According to optB86b-vdW, MgAl₂As₂S₄ (space group P3̄m1, no. 164) has a volume of 21.9 Å³ per atom. According to r2SCAN, TlInPb₂ (space group P4/mmm, no. 123) has a volume of 29.8 Å³ per atom. At the r2SCAN level, La₂Zn (space group I4/mcm, no. 140) shows a volume of 28.5 Å³ per atom. Experiment gives HIO3 (P212121) a volume of 12.59 Å³/atom (diffraction). According to HSE06+D3, alpha-HIO₃ has a volume of 12.6 Å³ per atom. At the rev-vdW-DF2 level, Zr2Te3Br (space group P3m1) shows a volume of 29.0 Å³ per atom. When SrAg2Si2 (I4/mmm) is measured, the volume is 20.11 Å³/atom (diffraction). According to r2SCAN, SrAg2Si2 (space group I4/mmm) has a volume of 20.2 Å³ per atom. Measurements on Ti3Hg (Pm-3n) find a volume of 17.44 Å³/atom (diffraction). At the r2SCAN level, A15 Ti₃Hg shows a volume of 17.3 Å³ per atom. At the r²SCAN+rVV10 level, Ga4SeS3 (space group P3m1) shows a volume of 22.3 Å³ per atom. According to r²SCAN+rVV10, Ta3Te3Se (space group P63/m) (no spin) has a volume of 24.0 Å³ per atom. At the r2SCAN level, K₂HfF₆ (space group P3̄m1, no. 164) shows a volume of 15.6 Å³ per atom. At the r²SCAN+rVV10 level, SrBi₂Te₄ (space group R3̄m, no. 166) shows a volume of 35.8 Å³ per atom. At the r2SCAN level, NaCaLaF₆ (space group P3, no. 143) shows a volume of 13.3 Å³ per atom. According to r²SCAN+rVV10, Na₂LiBP₂ (space group P2₁/c, no. 14) has a volume of 19.9 Å³ per atom. When IrTe (P63/mmc) is measured, the volume is 18.09 Å³/atom (diffraction). According to r2SCAN, IrTe (space group R-3m) has a volume of 23.0 Å³ per atom. According to r²SCAN+rVV10, CsCuMnTe₂ (space group I4̄m2, no. 119) has a volume of 29.6 Å³ per atom. At the r²SCAN+rVV10 level, CsMgVO₄ (space group R3, no. 146) shows a volume of 19.6 Å³ per atom. According to r²SCAN+rVV10, PrRhAl4Si2 (space group P4/mmm) has a volume of 17.9 Å³ per atom. At the r2SCAN level, LiHoCu₂Cl₆ (space group Pmn2₁, no. 31) (NSP calculation) shows a volume of 23.5 Å³ per atom. Experimentally, K2P2O5F2 (C2/c) has a volume of 15.64 Å³/atom (diffraction). At the r²SCAN+rVV10 level, K₂P₂O₅F₂ (space group C2/c, no. 15) shows a volume of 14.9 Å³ per atom. According to optB86b-vdW, Tl5BiO4 (space group C2/m) has a volume of 21.2 Å³ per atom. At the r2SCAN level, Sc₂NH (space group P3m1, no. 156) shows a volume of 12.1 Å³ per atom. According to r²SCAN+rVV10, Ti₂O₃(C₂O₄) (space group C2/m, no. 12) has a volume of 11.6 Å³ per atom. According to r2SCAN, YTiGeH (space group I4/mmm, no. 139) has a volume of 16.1 Å³ per atom. At the r²SCAN+rVV10 level, KGeI₃ (space group Pnma, no. 62) shows a volume of 36.6 Å³ per atom. As measured, Ni3Se2 (R32) has a volume of 15.22 Å³/atom (diffraction). According to r2SCAN, rhombohedral Ni3Se2 (space group R32) has a volume of 14.9 Å³ per atom. At the r2SCAN level, SbOBr (space group P4/nmm, no. 129) shows a volume of 20.8 Å³ per atom. At the r2SCAN level, NaCaBO₃ (space group P2₁3, no. 198) shows a volume of 14.4 Å³ per atom. According to r²SCAN+D4, BiAsTe₂S (space group P3m1, no. 156) has a volume of 29.2 Å³ per atom. At the r2SCAN level, TiPd₂ (space group I4/mmm, no. 139) shows a volume of 15.2 Å³ per atom. According to r²SCAN+rVV10, CsAg₂TaSe₄ (space group Ama2, no. 40) (NSP calculation) has a volume of 30.6 Å³ per atom. At the r²SCAN+D4 level, BiSiTe₃ (space group R3̄, no. 148) shows a volume of 34.0 Å³ per atom. In the lab, AgI (P6mm) shows a volume of 34.45 Å³/atom (diffraction). At the r²SCAN+rVV10 level, AgI (space group Cmcm, no. 63) shows a volume of 30.5 Å³ per atom.